Computed values

| Compound | Space group | System | Theory | Remark | Result | expt. |
|---|---|---|---|---|---|---|
| CuPN2 | I-42d | uniaxially strained by -3.6% along [001] | DFT-LDA | - | calculated min. direct gap 2.058 eV | - |
| Zr2Pt2S2Te5Se | Cm | - | MS-PBEl | - | density of states N(E) averaged over approximately E_F ± 0.4 eV 0.245 states/eV per atom | - |
| ordered Sc0.5Al0.5N | R-3m | (0001) biaxial strain, ε = +3% | MACE-MPA-0 (machine-learned potential) | - | atomic volume 11 Å3/atom | - |
| HfTa2C3 | Immm | - | WC | - | formation energy per atom -0.9 eV/atom | - |
| tetragonal PbTiO3 | P4mm | -1% biaxial strain in the (110) plane | GW (G0W0 from HSE06) | - | calculated min. direct gap 4.160 eV | - |
| AlB2N3 | Cm | pressure: 16 GPa | r2SCAN+rVV10 | - | calculated min. direct gap 3.775 eV | - |
| Al6WO12 | R-3 | - | HSE06+BSE | - | binding energy of the first direct exciton 1.409 eV; lowest bright exciton energy 4.003 eV; refractive index at 589 nm including excitonic effects 2.123 | - |
| NbRh3 | Pm-3m | - | MS0 | - | density of states N(E) averaged over approximately E_F ± 0.2 eV 0.429 states/eV per atom; mean carrier speed at the Fermi energy 5.873 10⁵ m/s | - |
| LaNi2Ga2 | I4/mmm | - | MACE-MPA-0 (machine-learned potential) | - | lowest optical phonon frequency at Γ (imaginary shown as negative) 53.08 cm-1 | - |
| PtCl3I | C2/m | (001) biaxial strain, ε = +2.4% | rVV10 | without LO-TO splitting | top zone-centre optical mode 308 cm-1 | - |
| baddeleyite-type titanium dioxide | P21/c | ε_biax = +3% in the (001) plane, all other strains zero | hybrid DFT (HSE06) | - | calculated VBM–CBM gap 4.0 eV | unstrained TiO2 (anatase, I41/amd): band gap = 3.2 eV |
| AuCu3 | Pmm2 | - | PET-MAD-S 1.6 (machine-learned potential) | - | atomic volume 13 Å3/atom | AuCu3 (Pm-3m): volume = 13.08 Å³/atom (diffraction) |
| BaMn2Bi2 | I4/mmm | at 1.5 GPa | hybrid DFT (HSE06) | - | net spin moment 0.0 μB/atom | - |
| SiN2 | Pa-3 | -2% uniaxial strain along [111] | r2SCAN+D3(BJ) | - | static dielectric constant 10 | - |
| Ag2B2Te3Se | C2 | - | DFT (PBEsol) | - | CBM effective mass 0.22 m_0 | - |
| Ba2SeH2 | I4/mmm | - | DFT (r2SCAN) | doubtful | hole effective mass (harmonic mean over directions) 2.413 m_0 | - |
| Be2Mg2Se3Te | R3m | uniaxially strained by -1% along [1-100] | DFT (r2SCAN) | - | atomic volume 23 Å3/atom | - |
| L12 Pd3Au | - | - | hybrid DFT (HSE06) | - | density of states N(E) averaged over approximately E_F ± 0.2 eV 0.816 states/eV per atom | - |
| Sc3Zr3Ru3Cu2Pt | Imm2 | - | DFT (r2SCAN) | - | atomic volume 17 Å3/atom | - |
| Mg2Al2S2Se3 | P-3m1 | -4.5% [1-100] uniaxial strain, lateral dimensions fixed | r2SCAN0 | - | calculated min. direct gap 3.595 eV | - |
| AgInSeTe | I212121 | - | r2SCANh | - | calculated min. direct gap 0.959 eV | - |
| ordered Ti0.5Hf0.5B | Amm2 | - | SevenNet-l3i5 (machine-learned potential) | without LO-TO splitting | top zone-centre optical mode 586 cm-1 | - |
| HfTi2NbN4 | Pmm2 | - | PET-OMat-S (machine-learned potential) | - | atomic volume 10 Å3/atom | - |
| NaMg2AlS4 | I-42m | - | DFT (r2SCAN) | - | atomic volume 23 Å3/atom | - |
| HfZn | P4/nmm | - | r2SCAN+rVV10 | - | density of states N(E) averaged over approximately E_F ± 0.2 eV 0.608 states/eV per atom; mean carrier speed at the Fermi energy 3.804 10⁵ m/s | - |
| tungsten triselenide | Im-3 | (001) biaxial strain, ε = -2% | hybrid DFT (HSE06) | - | calculated VBM–CBM gap 0.0 eV | - |
| Hf2GeN | P63/mmc | (0001) biaxial strain, ε = -1.2% | hybrid DFT (HSE06) | - | density of states N(E) averaged over approximately E_F ± 0.2 eV 0.293 states/eV per atom; energy relative to the unstrained structure 3.068 meV/atom; mean in-plane normal stress in the tension-positive convention -2.768 GPa | - |
| lithium hydrogen selenide | Ama2 | - | DFT (r2SCAN) | - | static dielectric constant 5 | - |
| Ni2AgSn | P63/mmc | constrained to the Ni2InSn lattice | DFT (PBEsol) | - | electron-phonon resistivity at 300 K 13 μΩ cm | - |
| CsLaS2 | P63/mmc | constrained to the CsTbS2 lattice | SevenNet-l3i5 (machine-learned potential) | - | lowest optical phonon frequency at Γ (imaginary shown as negative) 38.37 cm-1 | - |
| Sc2Ti4C3 | C2/m | constrained to the Zr4Sc2C3 lattice | DFT (r2SCAN) | - | lowest optical phonon frequency at Γ (imaginary shown as negative) 153.2 cm-1 | - |
| NaLi2AcP2 | P-3m1 | - | DFT (r2SCAN) | - | lattice parameter a 4.407 angstrom; cell parameter along the c axis 7.252 angstrom; ρ 4.437 g/cm³; average nearest-neighbor distance 2.745 angstrom | - |